Q: What does PET-OMat-S (machine-learned potential) give for Pb5STe4 (space group #166)?
A: The formation energy is -0.43 eV/atom.

Task: estimate the DFT (r2SCAN) result for Pd5PbSb (space group P4/mmm).
Answer: density of states within about 0.2 eV of the Fermi level 0.415 states/eV per atom

Task: estimate the r2SCAN+D3(BJ) result for V2Pt2S6TeSe (space group #1) (AFM, alternating (001) planes).
Answer: density of states within about 0.4 eV of the Fermi level 0.277 states/eV per atom, largest spin moment on one atom 0.956 μB and energy relative to the ferromagnetic start 70.32 meV per V atom

Task: estimate the r2SCAN+rVV10 result for Ti7Ni (space group #229).
Answer: calculated band gap 0.00 eV

Q: What does r2SCAN+rVV10 give for Sn2TiSe5Te (space group #156)?
A: The volume is 26.0 Å³/atom.

Task: estimate the DFT (PBEsol) result for SrWF6 (space group #225) (remark: without LO-TO splitting).
Answer: highest zone-center phonon 642 cm-1

Task: estimate the r2SCAN+D3(BJ) result for SiBr4 (space group #15).
Answer: volume 33.5 Å³/atom
As measured, SiBr4 (P21/c) has a volume of 33.91 Å³/atom (147 K, diffraction).

Q: What does DFT (r2SCAN) give for Ba2MnSe4 (space group Fmmm) (-3% uniaxial strain along [100]) (remark: not the ground state)?
A: The longest distance from Mn to its first shell of neighbours is 2.599 Å and the mean transverse strain is 0.782 %.

Task: estimate the DFT (r2SCAN) result for Zr2TiMoN4 (space group #10) (+3% (100) biaxial strain).
Answer: calculated band gap 0.00 eV

Q: What does HSE12s give for Au4Ag2Cd3 (space group C2/m)?
A: The density of states within about 0.2 eV of the Fermi level is 0.240 states/eV per atom.

Task: estimate the DFT (r2SCAN) result for Cu2HgSiSeS2Te (space group Cm).
Answer: volume 22.2 Å³/atom

Task: estimate the vdW-DF-cx result for Ge4Sb2S7 (space group R-3m).
Answer: calculated band gap 0.29 eV

Q: What does r2SCAN+D3(BJ) give for C4H8N10S8 (space group #2)?
A: The volume is 13.5 Å³/atom.

Task: estimate the hybrid DFT (HSE06) result for K3Mg2F7 (space group #139).
Answer: calculated band gap 9.01 eV

Q: What does BEEF-vdW give for MnCu4S5 (space group #82) (-1% (001) biaxial strain) (remark: doubtful: the smearing may have much effect on the result)?
A: The magnetic moment is 0.11 μB/atom.

Task: estimate the DFT (r2SCAN) result for HfPt2SSe5 (space group #156) (remark: doubtful: it includes the strain energy of another functional's geometry).
Answer: formation energy -0.81 eV/atom

Q: What does r2SCANh give for Ba2PH (space group #129)?
A: The calculated band gap is 1.45 eV.

Q: What does revTPSS give for AgSn (space group Pm-3m)?
A: The calculated band gap is 0.00 eV.

Task: estimate the rVV10 result for Te4As3PO2 (space group #8).
Answer: mean distance from the O site to its 6 nearest neighbours 2.549 Å

Q: What does MACE-MPA-0 (machine-learned potential) give for Nb2Fe3Pt3 (space group #47)?
A: The formation energy is -0.37 eV/atom.

Task: estimate the r2SCAN+rVV10 result for epsilon-MoO3 (remark: doubtful: two programs disagree under rev-vdW-DF2).
Answer: electron effective mass 1.07 m_e

Task: estimate the MVS result for Sc3As2Se (space group #164) (+1.5% uniaxial strain parallel to [11-20]).
Answer: density of states within about 0.2 eV of the Fermi level 0.280 states/eV per atom

Task: estimate the DFT (r2SCAN) result for PdFeO2 (space group R-3m) (remark: doubtful: the cell may not be fully relaxed).
Answer: magnetic moment 1.11 μB/atom

Q: What does DFT (PBEsol) give for U4Te3O4 (space group #139) (+1.5% uniaxial strain parallel to [001])?
A: The mean transverse strain is -0.423 %.